Simulation summary

| compound | space group | system | theory | computed bandgap [eV] | experiment |
|---|---|---|---|---|---|
| Cu2P | Fm-3m | - | r²SCAN | 0.00 | - |
| Te2As2Se | R-3m | - | HSE03 | 0.72 | Te2As2Se (amorphous): optical gap 0.89 eV (optical absorption edge) |
| PbSe (11-20) surface | P63/mmc | 8.4 Å thin film | HSE06 | 1.25 | bulk PbSe (cubic, Fm-3m): band gap 0.28 eV (298 K) |
| Ba2CaTaO6 (010) surface | C2/m | 11.9 Å thin film | r²SCAN | 0.00 | - |
| Zr6C3N2 | C2/m | - | OFR2 | 0.00 | - |
| SnGeBi4Se8 | Cm | - | HSEsol | 0.21 | - |
| TiTaAlN | P-6m2 | - | r2SCAN+SOC | 0.00 | - |
| ordered YGa0.2Al0.8 (110) surface | P4/mmm | 7.5 Å thin film | HSE12s | 0.00 | - |
| KGeF2Cl (010) surface | P21/m | 11.7 Å thin film | HISS | 5.22 | - |
| In3AlAs2Sb2 (11-20) surface | P3m1 | 4.4 Å thin film | HSE06 | 2.23 | - |
| Cs2PoI6 (111) surface | Fm-3m | 20.3 Å thin film | HSE06 | 2.56 | - |
| LiAl2Pt3Pd6 | C2/m | - | r²SCAN | 0.00 | - |
| WMoSSe3 | Pmc21 | freestanding sheet, 3-layer-thick film | HSE12+SOC | 1.46 | - |
| Pd6InBi2 | - | slab cut parallel to the (10-10) plane, around 13 Å in thickness, indices relative to the ordered structure's axes, outermost Pd exchanged for Zn | HSE06 | 0.00 | - |
| Mn2Fe2Co | R3m | - | LDA | 0.00 | - |
| CoTe2 (110) surface | C2/m | 10.0 Å thin film | HSE12s | 0.00 | bulk CoTe2 (Pnnm): band gap 0 eV (a metal, no gap) |